Formula	Space group	Case	Functional	Remark	Result	observed
C6H6S6	P21/c	at 1.5 GPa	rVV10	-	volume 12 Å³ per atom	C6H6S6 (P21/c) at ambient pressure: volume 13.81 Å³/atom (293 K, diffraction)
Hf₂MoCo₆Al₃	P4/mmm	at the lattice parameters of Ti₂MoCo₆Al₃	PBEsol	doubtful	net magnetization 0.1 μ_B/atom	-
In₄SiO₈	C2/m	external pressure of 8 GPa	r2SCAN	-	a-axis lattice constant 12.62 Å; length of lattice vector b 3.116 Å; lattice parameter c 9.880 Å; ρ_calc 6.563 g/cm^3; average nearest-neighbor distance ⟨dNN⟩ 1.945 Å; shortest Si–neighbor distance in the first coordination shell 1.693 Å	-
Li2Lu2Pd2PbSi	R3m	-	PET-OMat-S (machine-learned potential)	without LO-TO splitting	top zone-centre optical mode 380 1/cm	-